Nb9O [P-3m1, no. 164] / r2SCAN meta-GGA / net spin moment 0.00 Bohr magnetons per atom
Mo2FeAl3 [R-3m] / r2SCAN meta-GGA / average formation energy E_f for a vacancy set 1.81 eV
La2AlO3N [I4mm, no. 107] / r2SCAN meta-GGA / cell volume per atom 13.0 A^3/atom
CsCu2TaS4 [C2/m, no. 12] / HSE06 hybrid DFT / cell volume per atom 23.2 A^3/atom
LaGdUO6 [Imm2] / r2SCAN meta-GGA / calculated density 8.60 g/cm³ / formation energy with respect to competing phases 11 meV atom⁻¹ / cohesive energy 7.05 eV per atom
ordered Mg0.8Hg0.2S [I4/m, no. 87] / r2SCAN+rVV10 / G 48 GPa / Young's modulus of elasticity 119 GPa
Sr4Zn3Si3O13 [P-43n, no. 218] / r2SCAN meta-GGA / incompressibility 87 GPa
K4TiSiAs4 [I222, no. 23] / r2SCAN+rVV10 / formation energy per atom -0.71 eV per atom
GeS [Pbcn, no. 60] / HSE06 hybrid DFT / computed smallest direct band-gap energy E_g,dir 1.63 eV / computed E_g (with SOC) 1.58 eV; vs experiment: GeS (Pnma): smallest direct gap = 1.6 eV (single crystal, room-temperature absorption), band gap = 1.59 eV (single crystal, room-temperature absorption)
ZrMnAl [Imma, no. 74], (2 1 1) slab / r2SCAN meta-GGA / surface energy 1.80 J m⁻²
TaN2H [R3m, no. 160] / r2SCAN+rVV10 / cell volume per atom 10.9 A^3/atom
Ca3LaSb3 [R-3, no. 148] / r2SCAN+rVV10 / cell volume per atom 35.2 A^3/atom
ZnAl4As4Te [I-4] / r2SCAN meta-GGA / calculated density 4.16 g/cm³ / formation energy with respect to competing phases 62 meV atom⁻¹ / cohesive energy 3.51 eV per atom
Cs11La13N2Se3S20 [P1, no. 1] / r2SCAN meta-GGA / G 22 GPa / Young's modulus of elasticity 56 GPa
KNaLa2Ag(BO3)3 [Ima2, no. 46] / r2SCAN meta-GGA / OER overpotential 0.91 V / ΔG(OH* → O*) 2.14 eV / OH adsorption free energy 1.56 eV / absolute deviation of ΔG_O − ΔG_OH from 1.6 eV 0.54 eV
CuZn2InO4 [P-3m1, no. 164] / r2SCAN meta-GGA / cell volume per atom 12.7 A^3/atom
cubic double perovskite Sr2AlTaO6 / r2SCAN meta-GGA / incompressibility 189 GPa
ScHfB3 [Cmcm, no. 63], (0 1 0) slab / r2SCAN meta-GGA / surface energy 1.93 J m⁻²
Zn14InGa3O20 [P2/m, no. 10] / DFT (PBEsol) / surface energy weighted by Wulff facet area fractions 0.53 J m⁻² / Wulff area ratio A_{hkl}/A_total for the dominant form 64 % / flatness of the equilibrium crystal shape 3.25 / particle elongation (Gibbs–Wulff construction) 1.02 / sphericity of the Wulff shape 0.69 / E_form (5 nm NP) -1.504 eV per atom
Nb4PdPt8Au2 [Cm, no. 8] / r2SCAN meta-GGA / net spin moment 0.00 Bohr magnetons per atom
LiNdW2O8 [I-4, no. 82] / r2SCAN meta-GGA / cell volume per atom 13.0 A^3/atom
PdTa4S8 [P63/mmc, no. 194] / r2SCAN meta-GGA / G 41 GPa / Young's modulus of elasticity 105 GPa
hexagonal La2O2S [P-3m1, no. 164] / r2SCAN meta-GGA / incompressibility 104 GPa
wurtzite BeSe [P63mc], (11-20) surface, slab: large / the study of adsorption in HSE06 (starting from r2SCAN's structures) / adsorption energy E_ads of CO calculated with the HSE06 hybrid functional -0.53 eV